At the DFT (r2SCAN) level, the (131) surface of TiCo5 in Cmmm shows an adsorption energy of H by r2SCAN of -0.75 eV, an adsorption energy of N by r2SCAN of -1.38 eV and an adsorption energy of H less that of N by r2SCAN of 0.62 eV.
At the DFT (r2SCAN) level, the (110) facet of double perovskite La2MgIrO6 shows a surface energy of 1.54 J/m2.
At the DFT (r2SCAN) level, CuHg2GaS4 in I-4 shows a density of 6.26 g/cm³, an energy above competing phases of 17 meV/atom and a cohesive energy of 2.89 eV/atom.
According to DFT (r2SCAN), Ni5Si in Cmmm has a mean energy of a set of vacancies of 1.10 eV.
At the DFT (r2SCAN) level, NaLa4Te5 in Immm shows a volume of 34.2 Å³/atom.
According to DFT (r2SCAN), Th2Zn17 in R-3m has a magnetic moment of 0.00 μB/atom.
According to DFT (r2SCAN), ThNiCu in Pmma has a volume of 18.7 Å³/atom.
According to the study of adsorption in HSE06 (starting from r2SCAN's structures), the (101) surface of LiMgAsO4 in Pnma has an adsorption energy of OH by HSE06 of 2.21 eV.
According to RPBE against the same mixture relaxed again, Co3In2O8 in C2/m (compare: mixture) has an energy in RPBE above the mixture of its competing phases of 0.0 meV per atom.
According to DFT (r2SCAN), Sc3AlTiGe3O14 in Cm (no spin) has a computed band gap of 2.66 eV.
At the r2SCAN+rVV10 level, Ca3Y in P4/nmm (remark: the magnetic order is undecided) shows a magnetic moment of 0.13 μB/atom.
According to DFT (r2SCAN), an iron interstitial (Fe_i) in NiGe64 in R-3m has a binding energy of one added Fe atom of -2.37 eV, a volume that one added Fe atom takes up of 13.9 Å³ and a change of the cell's net moment with one Fe atom added of 2.14 μB.
According to RPA, on RPBE's structures, the (110) facet of CsCl-type RuGa (sites: 1) has an adsorption energy of F in the RPA of 0.07 eV.
According to the Bethe-Salpeter equation (on r2SCAN's bands), Na3ScBr6 in P-31c (gap: HSE06) has a binding energy of the lowest singlet exciton by the Bethe-Salpeter equation of 1.768 eV, a height of the first bright exciton above the lowest singlet of 281 meV, a separation of the lowest singlet from the first that isn't dark of 0.000 meV, a total oscillator strength of the first bright exciton of 0.23 per nm³, a best-polarised oscillator strength of the first bright exciton of 0.3 per nm³ and a height of the lowest singlet exciton above the lowest triplet of 102.2 meV.
At the r2SCAN+rVV10 level, LaBi3Te6 in P21/m shows a volume of 35.6 Å³/atom.
According to DFT (r2SCAN), K2Nb3F9 in P-1 has an electronic permittivity by r2SCAN of 2.66.
At the r2SCAN+rVV10 level, K3TeF7 in P4/mbm shows a volume of 17.0 Å³/atom.
According to DFT (r2SCAN), Nb2WMo2 in Cmcm has a formation energy of -0.10 eV/atom.
According to DFT (r2SCAN), Sc17Ir6MoO36 in P1 has a bulk modulus of 198 GPa.
According to r2SCAN+rVV10, ZrSnO4 in Cmmm has a volume of 12.4 Å³/atom.
When Sc2Te3 (Fddd) is measured, the volume is 29.41 Å³/atom (298 K, diffraction). According to r2SCAN+rVV10, Sc2Te3 in P-3m1 has a volume of 30.6 Å³/atom.
At the DFT (r2SCAN) level, the (001) facet of YNbSi in P4/nmm (remark: on (001), next to Si and Y) shows a barrier to splitting adsorbed H2 in r2SCAN of 0.23 eV, a barrier to splitting gaseous H2 in r2SCAN of 0.09 eV and a transition-state energy for splitting H2 in r2SCAN of 0.09 eV.
According to hybrid DFT (HSE06), La2ZnO4 in Pnma has a computed least direct gap of 4.43 eV and a computed band gap with spin-orbit coupling of 4.39 eV.
At the DFT (r2SCAN) level, FeB-type ZrGe shows a volume of 18.8 Å³/atom.
As measured, BiHg4S2Cl5 (P21) has a band gap of 2.52 eV (powder, diffuse reflectance). At the DD-RSH-CAM level, BiHg4S2Cl5 in P21 shows a computed band gap by DD-RSH-CAM of 3.80 eV.
According to DFT (r2SCAN), Sc3RhZn2 in Cmmm has a volume of 17.8 Å³/atom.
According to a hydrogen-like model (on r2SCAN+rVV10's band mass), calcium incorporated on the indium sublattice (Ca_In) in InGa2As3 in Cc (remark: a hydrogen-like estimate) has a defect's acceptor level, above the valence-band top of 0.02 eV and a defect's deepest level, from the nearer band edge of 0.02 eV.
In experiments on CoBe (Pm-3m), the density is 6.307 g/cm³ (X-ray density). At the DFT (r2SCAN) level, CoBe in Pm-3m shows a density of 6.62 g/cm³, an energy above competing phases of 4 meV/atom, a cohesive energy of 4.44 eV/atom and a states at Fermi level of 0.85 per eV per atom.
At the r2SCAN+rVV10 level, Cs2CdSnO4 in I-4 shows a computed band gap of 2.43 eV.
At the DFT (r2SCAN) level, the (-113) facet of AgZr15O32 in P1 shows a surface energy of 1.23 J/m2.
Experimentally, MgMoO4 (C2/m) has a formation enthalpy of -329.9 kcal/mol (298 K). At the r2SCAN0 level, β-MgMoO4 shows a formation energy of -2.44 eV/atom.
According to r2SCAN+U ΔSCF, scaled to measurement, Gd(OH)S in Pnma has an estimated energy of Ce³⁺'s lowest 4f-5d absorption of 2.99 eV.